First-principles data

DFT (r2SCAN) gives ScPt (Cmcm) a density of 10.72 g/cm³, an energy above competing phases of 37 meV/atom, a cohesive energy of 6.14 eV/atom and a states at Fermi level of 0.71 per eV per atom.

r2SCAN, of the electrons alone, at long wavelengths gives NaAgAs2Te4 (C2/m) a birefringence of 1.794 and a refractive index of 4.540.

r2SCAN+rVV10 gives lead iodide (Pmma) a volume of 43.6 Å³ per atom. In the lab, PbI2 (R-3m) shows a volume of 41.84 Å³/atom (diffraction).

r2SCAN+rVV10, from the optical spectrum predicts that Lu2PBr2 (P-3m1) has a plasma energy of the free electrons of 3.60 eV.

r2SCAN, averaged at 300 K gives GaTeCl (Pnnm) a mean hole mass of 0.50 mₑ.

DFT (r2SCAN) predicts that boron disulfide (P21/c) has a magnetic moment of 0.00 μB per atom.

a learned potential gives CoRh2Zn (Fm-3m) (pair: Co Zn) a cost of the cheapest exchange of two atoms by a learned potential of 0.10 eV and a height of the lowest other order in a small cell by a learned potential of -12 meV per atom.

DFT-PBEsol gives SnTaS2 (P63/mmc) a magnetic moment of 0.00 μB per atom.

r2SCAN+rVV10 predicts that BaSr2Sb2 (P-3m1) has a formation energy of -1.26 eV per atom.

r2SCAN, from the elastic constants predicts that FePS (P21/c) has a longitudinal sound speed of a polycrystal of 8.56 km/s, a shear sound speed of a polycrystal of 5.45 km/s and a Debye temperature from the elastic constants of 755 K.

DD-r2SCANH with spin-orbit coupling predicts that mercury(II) molybdate (C2/c) has an excess of the least direct gap over the band gap by DD-r2SCANH of 0.27 eV.

r2SCAN+rVV10 gives In3PO4 (P63) a calculated Kane energy of the transition across the least direct gap of 4.54 eV.

DFT (r2SCAN) predicts that RhNbO4 (I41md) has a density of 6.42 g/cm³ and a cohesive energy of 5.94 eV/atom.

DFT (r2SCAN) predicts that KC2O3F3 (P1) has a magnetic moment of 0.00 μB per atom.

r2SCAN+rVV10, for the best-conducting or the mean polarisation predicts that Hg3BClF3 (Cm) has an energy of the lowest plasmon for the best-conducting or the mean polarisation of 4.49 eV.

r2SCAN+rVV10 gives KNaBe2F6 (P1) a magnetic moment of 0.00 μB per atom.

DFT (r2SCAN) gives Re2SeS3 (P-1) a density of 7.51 g/cm³, an energy above competing phases of 13 meV/atom and a cohesive energy of 5.02 eV/atom.

r2SCAN, with a core hole gives Ho2Mg (Cmcm) a mean Mg 2p3/2 binding energy with a core hole of 48.58 eV and a range of the Mg 2p3/2 binding energies over the sites of 0.00 eV.

DFT (r2SCAN) gives ScPtZnAl (F-43m) a density of 8.68 g/cm³, an energy above competing phases of 91 meV/atom, a cohesive energy of 4.55 eV/atom and a states at Fermi level of 0.39 per eV per atom.

DFT (r2SCAN) gives Sn2GeS4 (Cc) a volume of 28.7 Å³ per atom.

rev-vdW-DF2 predicts that NbS2ICl (P-1) has a formation energy of -0.93 eV per atom.

DFT-PBE gives TiNb2B2 (P4/mbm) a volume of 12.3 Å³ per atom.

rev-vdW-DF2 gives brucite Mg(OH)2 (P-3m1) a magnetic moment of 0.00 μB per atom.

hybrid DFT (HSE06) predicts that germanium dichloride (P41212) has a calculated band gap of 3.23 eV.

r2SCAN+U gives wurtzite lithium fluoride (P63mc) (spin polarisation off) a volume of 9.8 Å³ per atom. In experiments on LiF (Fm-3m), the volume is 8.17 Å³/atom (diffraction).

DFT (r2SCAN) predicts that Ti2GaC MAX phase has a formation energy of -0.85 eV per atom.

a learned potential, Reuss's bound at 300 K, on a structure that the potential relaxed and DFT didn't predicts that NaHoIn6 (Fm-3m) has a Reuss bulk modulus at 300 K by a learned potential of 44.5 GPa.

DFT (r2SCAN) predicts that LiPdGa (Pnma) has a magnetic moment of 0.00 μB per atom.

DFT (r2SCAN) predicts that ThPd2Be2 (I4/mmm) has a phonon-limited resistivity at 300 K of 22.8 μΩ cm.

r2SCAN, with polar phonons by Feynman's polaron predicts that CaAl2C2 (P-3m1) has a mass of the electrons' large polaron of 0.453 mₑ and a mass of the holes' large polaron of 0.887 mₑ.

r2SCAN+rVV10 gives LaOBr3 (P21) a magnetic moment of 0.00 μB per atom.

DFT (r2SCAN) gives CeNiAl (P-62m) a phonon-limited resistivity at 300 K along the best direction in r2SCAN of 41.05 μΩ cm.